Crystal & Symmetry & System & Method & Remark & Result & experimental value \\
\hline
orthorhombic calcium titanate (CaTiO$_3$) & Amm2 & - & r2SCAN & - & calculated band gap 2.59 eV & CaTiO3 (Pnma): band gap = 3.4 eV (n-type) \\
orthorhombic Sn$_2$Mg$_2$STe$_3$ & Pmmm & - & PBE & - & ΔH$_f$ -0.55 eV atom⁻¹ & - \\
PtZrSnSe6 & - & sheet & LDA & - & electron affinity χ 5.18 eV & - \\
rock-salt tin antimonide & Fm-3m & - & r2SCAN+D3(BJ) & - & average volume per atom 28.3 A^3/atom & volume = 28.79 Å³/atom (diffraction) \\
cubic VFeCoGe (vanadium iron cobalt germanide) & F-43m & uniaxial ε_[111] = -2.25%, ε$_⊥$ = 0 & PBEsol & - & magnetic moment per atom 0.48 μB per atom & unstrained VFeCoGe (alloy, Im-3m): saturation moment per atom = 0.4481 μB (100 K, magnetization isotherm to 3 T) \\
orthorhombic sulfur (S) & Pmma & - & PBE+D3(BJ) & - & average volume per atom 18.4 A^3/atom & S (Fddd): volume = 25.76 Å³/atom (298 K, diffraction) \\
Rb3Na2Br5 & I4/mmm & +3% biaxial strain in the (001) plane & RPBE & - & CBM effective mass 0.43 m₀ & - \\
rhombohedral ordered In$_{0.5}$Ga$_{0.5}$Te & R-3m & - & LDA & - & calculated band gap 0.00 eV & - \\
Ga4Al3As7 & Cm & Cm order with 48% unlike pairs & MACE-MPA-0 (machine-learned potential) & - & polycrystalline shear modulus in the Voigt-Reuss-Hill approximation 34.20 GPa; Hill Young's modulus E$_H$ 88.73 GPa; Poisson's ratio (Voigt–Reuss–Hill average) 0.297; estimated Vickers hardness (empirical correlation) 5.164 GPa; longitudinal wave speed c$_L$ in a polycrystal 5.157 km s⁻¹; polycrystalline transverse sound velocity 2.770 km s⁻¹ & - \\
hexagonal ZnCaGeSb$_2$ & P-6m2 & keeping the CaZnGeAs$_2$ lattice & r2SCAN+rVV10 & - & mean distance to the closest neighbouring atom 2.650 Å; average Sb-site bond length (3 nearest neighbors) 2.586 Å & - \\
rhombohedral ordered Mg$_{0.2}$Zn$_{0.8}$Se & R3m & - & PBE+D3 & - & CBM effective mass 0.11 m₀ & - \\
Ir3Co7 & P3m1 & - & r2SCAN & - & DOS within ~0.2 eV of E$_F$ 0.864 states/eV per atom; spin polarization near the Fermi level -37.67 %; largest local spin magnetic moment μ$_{spin}$ 2.027 μB & - \\
rhombohedral ordered Sc$_{0.5}$In$_{0.5}$N & R-3m & [0001] axis strained uniaxially by -1.5% & r2SCAN & - & calculated minimum direct band gap 3.133 eV & - \\
RuCo2PtSi4 & R-3m & - & BLYP & - & DOS within ~0.2 eV of E$_F$ 0.469 states/eV per atom & - \\
orthorhombic Hf$_2$Au$_3$In$_3$ intermetallic & Amm2 & - & PBEsol & - & ΔH$_f$ -0.28 eV atom⁻¹ & - \\
rhombohedral AgZrTeSe & R3m & under an applied pressure of 4 GPa & PBEsol & - & unit-cell edge length a 3.700 Å; c-axis length 21.97 Å; mass density 7.760 g/cm3; mean distance to the closest neighbouring atom 2.761 Å; d$_{min}$(Te–first shell) 2.875 Å; distance from Te to its farthest first-shell neighbor 2.915 Å & - \\
trigonal Co$_6$Pd intermetallic & P-3m1 & under biaxial strain of -1.5% in the (0001) plane & MEAM (force field) & - & strain energy E$_s$ 6.551 meV/atom; mean in-plane normal stress in the tension-positive convention -6.184 GPa & - \\
rock-salt RbH & Fm-3m & +1.5% biaxial strain in the (001) plane & PBEsol & - & m$_h$* (harmonic average over directions) 0.848 m₀; strain energy E$_s$ 0.673 meV/atom; mean in-plane normal stress in the tension-positive convention 0.446 GPa & - \\
PtSnS$_2$Se$_2$ & - & nanosheet, uniaxial strain of +1% in the sheet plane, transverse to the shortest primitive vector & GLLB-SC & - & CBM effective mass 0.50 m₀ & - \\
Ga2AsSb & P-4m2 & at 1 GPa & PET-OMAD-S (machine-learned potential) & - & average volume per atom 20.4 A^3/atom & - \\
Cu6PAs & P4/mmm & - & PET-OMAD-S (machine-learned potential) & without LO-TO splitting & highest optical phonon frequency at Γ 228 cm-1 & - \\
hexagonal HfMoN$_2$ (hafnium molybdenum nitride) & P-6m2 & - & PET-MAD-S 1.6 (machine-learned potential) & - & incompressibility 237 GPa & - \\
hexagonal LiCuSn intermetallic & P6$_3$/mmc & - & PBEsol & - & ΔH$_f$ -0.25 eV atom⁻¹ & - \\
monoclinic NaAu$_7$O$_4$ (sodium gold oxide) & C2/m & - & PBEsol & - & average volume per atom 17.4 A^3/atom & - \\
MgZn3O4 & P3m1 & - & GW (G₀W₀@PBE) & - & calculated minimum direct band gap 2.382 eV & Mg0.25Zn0.75O (alloy, wurtzite, P63mc): band gap = 3.8 eV (film, 300 K, optical absorption) \\
orthorhombic Sn$_2$HfTiO$_6$ (tin hafnium titanium oxide) & Amm2 & [001] axis strained uniaxially by -1.2% & PBEsol & - & unit-cell edge length a 7.844 Å; unit cell dimension b 5.749 Å; c-axis length 5.856 Å; mass density 7.039 g/cm3; mean distance to the closest neighbouring atom 1.969 Å; d$_{min}$(O–first shell) 1.829 Å & - \\
monoclinic Sn$_3$TiS$_5$Se$_3$ & Pm & - & PBE+D3(BJ) & - & ΔH$_f$ -0.63 eV atom⁻¹ & - \\
SnMgO$_2$ (tin magnesium oxide) & - & nanosheet, -3% uniaxial strain along the shortest lattice vector & HSEsol & doubtful & electron affinity χ 1.05 eV & - \\
orthorhombic Y$_2$In$_2$AlN$_5$ (yttrium indium aluminum nitride) & Imm2 & under an applied pressure of 6 GPa & PBE & - & average volume per atom 12.5 A^3/atom & - \\
PbBrI & - & nanosheet & PW91 & doubtful & electron affinity χ 3.71 eV & - \\
L11 PtCu & R-3m & at 12 GPa & r2SCAN & - & mass density 16.52 g/cm3; mean distance to the closest neighbouring atom 2.605 Å; minimum Pt–neighbor distance d$_{min}$ 2.605 Å & PtCu (hongshiite, R-3m) at ambient pressure: density = 15.75 g/cm³ \\
ZrMnPTe$_2$ & - & nanosheet & PBEsol & doubtful & vacuum work function 4.57 eV & - \\